1. NaCuSe (P4/nmm, No. 129), neutral Se monovacancy (VSe), supercell of 24 atoms: PBE calculated widest band gap in the vicinity of the Fermi level 0.839 eV, calculated HOMO-LUMO gap 0.839 eV
2. Na3CaYSe4 (P-43m, No. 215): PBE calculated widest band gap in the vicinity of the Fermi level 2.478 eV, calculated HOMO-LUMO gap 2.478 eV
3. Li4Co3OF8 (Cm, No. 8), Fe incorporated on the Co sublattice (FeCo) (site 2 of 3), 1 out of 9: HSE03 (remark: doubtful) calculated widest band gap in the vicinity of the Fermi level 2.281 eV
4. Ga2TeSe (P-6m2, No. 187): HSE06 calculated widest band gap in the vicinity of the Fermi level 0.892 eV, calculated HOMO-LUMO gap 0.892 eV [measured: GaTe0.5Se0.5 (alloy, monoclinic, C2/m): band gap 1.8 eV (nanostructure, photoluminescence)]
5. CdMgTe2 (P3m1, No. 156): r2SCAN calculated widest band gap in the vicinity of the Fermi level 1.747 eV, calculated HOMO-LUMO gap 1.747 eV
6. Si2CO6 (C2, No. 5), N incorporated on the O sublattice (NO) (site 1 of 3), dopant: N, 4.17%: PBEsol calculated widest band gap in the vicinity of the Fermi level 4.727 eV, calculated HOMO-LUMO gap 0.998 eV
7. 3C-SiC (F-43m, No. 216): HSE03 calculated widest band gap in the vicinity of the Fermi level 2.033 eV, calculated HOMO-LUMO gap 2.033 eV [measured: band gap 2.23 eV (3C, 300 K)]
8. InAlO3 (R32, No. 155), neutral O self-interstitial (O_i), supercell of 40 atoms: HSE06@PBE calculated widest band gap in the vicinity of the Fermi level 4.140 eV, calculated HOMO-LUMO gap 4.140 eV
9. KLaTi2O6 (Pmm2, No. 25), H incorporated on the O sublattice (HO) (site 4 of 4), 1 out of 24: PBE calculated widest band gap in the vicinity of the Fermi level 2.011 eV, calculated HOMO-LUMO gap 0.000 eV
10. Pb5CdS5Te (P1, No. 1), neutral Pb monovacancy (VPb) (site 5 of 5), supercell of 24 atoms: HSE06@PBE calculated widest band gap in the vicinity of the Fermi level 1.396 eV, calculated HOMO-LUMO gap 1.396 eV
11. MgCdZnO3 (P21, No. 4): revPBE calculated widest band gap in the vicinity of the Fermi level 1.102 eV, calculated HOMO-LUMO gap 1.102 eV
12. SnSi5C6 (P3m1, No. 156), neutral C monovacancy (VC) (site 1 of 6), supercell of 48 atoms: GFN1-xTB (tight binding) calculated widest band gap in the vicinity of the Fermi level 0.481 eV, calculated HOMO-LUMO gap 0.000 eV